Simulation summary

formula & symmetry & case & functional & remark & result & expt. \\
\hline
NbAu6Ag & C2/m & -2.4% uniaxial strain along [001] & DFT (r2SCAN) & - & volume 17 Å³/atom & - \\
Sc5AsTe4 & Immm & - & DFT (r2SCAN) & - & calculated band gap 0.0 eV & - \\
Li5HCl4 & I4/mmm & uniaxial strain ∥ [110]: +1% & HSE03 & - & calculated smallest direct gap 5.599 eV & - \\
Ga2Al4P3Sb3 & P-4m2 & P-4m2 order with 44% unlike pairs & PBE0-1/3 & doubtful: it includes the strain energy of another functional's geometry & energy relative to the P-4m2 order with 22% unlike pairs 0.523 meV/atom & - \\
Li4SiGeS6 & Cm & +3% biaxial (001) strain at constant perpendicular cell length & RS-DDH & - & calculated band gap 2.9 eV & - \\
CrFe5Al2 & I4/mmm & -1.2% uniaxial strain along [001] & DFT-PBEsol & - & mean transverse strain 0.439 % & - \\
Hf2Pt2Se7Te & P3m1 & - & rev-vdW-DF2 & - & formation energy -0.8 eV/atom & - \\
Ta3WTi2C6 & P-3m1 & - & hybrid DFT (HSE06) & - & elastic constant C33 604.4 GPa; elastic constant C44 245.3 GPa; Poisson's ratio (Hill average) 0.220; longitudinal speed of sound in a polycrystal 7.362 km/s; transverse speed of sound in a polycrystal 4.411 km/s; elastic Debye temperature 662.6 K & - \\
CrAsSiO & Pmma & - & SOGGA11 & - & net magnetic moment 0.6 μB/atom & - \\
Nb2Ni & P4/nmm & - & DFT (r2SCAN) & - & density 8.704 g/cm³; mean distance to the nearest neighbour 2.667 Å; lattice constant a 3.222 Å; lattice constant c 8.986 Å; mean distance from the Ni site to its 14 nearest neighbours 2.823 Å & - \\
orthorhombic SnPd & - & - & DFT-PBEsol & doubtful & formation energy -0.6 eV/atom & - \\
YCuS2 & R-3m & - & MACE-MPA-0+D3(BJ) (machine-learned potential) & - & volume 25 Å³/atom & YCuS2 (Pnma): volume = 21.06 Å³/atom (diffraction) \\